- rock-salt TiN (Fm-3m), +2% biaxial strain in the (110) plane: DFT-PBEsol crystal density 5.380 g/cm^3, mean nearest-neighbor separation 2.111 Å, shortest N–X distance (X in the first shell) 2.111 Å, distance from N to its farthest first-shell neighbor 2.144 Å, ε_⊥ (normal to the (110) plane) -1.169 % [measured: unstrained TiN (cubic, Fm-3m): density = 5.44 g/cm³ (theoretical (X-ray) density)]
- alpha-gallium phosphate: SevenNet-l3i5 (machine-learned potential) V/N 13.6 Å^3/atom [measured: volume = 12.74 Å³/atom (293 K, diffraction)]
- hexagonal boron nitride (P63/mmc), under biaxial strain of -1% in the (0001) plane: GLLB-SC m_e* 0.72 mₑ
- SiGe3C4 (P-43m), +3% biaxial strain in the (111) plane, other dimensions held: DFT-PBEsol wavenumber of the lowest-lying optical phonon at the Brillouin zone centre (negative if imaginary) 205.7 cm⁻¹, average electronic part of the relative permittivity 8.181, direction-averaged n(0) 2.860
- ScAlN2 (P4/mmm), -2% uniaxial strain along [100]: DFT-PBEsol strain-induced change in total energy 6.082 meV atom⁻¹, uniaxial stress (tension positive) -9.493 GPa
- rhombohedral scandium aluminate (R32): MACE-MPA-0 (machine-learned potential) wavenumber of the lowest-lying optical phonon at the Brillouin zone centre (negative if imaginary) 199.4 cm⁻¹
- trigonal Mg4H2O5 (P-3m1), [1-100] axis strained uniaxially by +0.5%: PET-OMAD-S+D3(BJ) (machine-learned potential) V/N 8.3 Å^3/atom
- orthorhombic Rb3PdFeO4 (Cmcm): PBE+U V/N 20.4 Å^3/atom
- wurtzite ZnSe (P63mc): PBE+D3(BJ) wavenumber of the lowest-lying optical phonon at the Brillouin zone centre (negative if imaginary) 44.22 cm⁻¹
- monoclinic GeSi2N4 (P21/m), at 5 gigapascals: GFN1-xTB (tight binding) directionally averaged hole effective mass (harmonic mean) 2.079 mₑ
- tetragonal InYAl2N4 (P-42m): DFT-r2SCAN directionally averaged hole effective mass (harmonic mean) 1.557 mₑ
- famatinite-type Ga0.75Al0.25As, +3% strain along the [100] axis, no transverse cell relaxation: DFT-PBEsol directionally averaged hole effective mass (harmonic mean) 0.080 mₑ, strain-induced change in total energy 6.790 meV atom⁻¹, uniaxial stress (tension positive) 3.161 GPa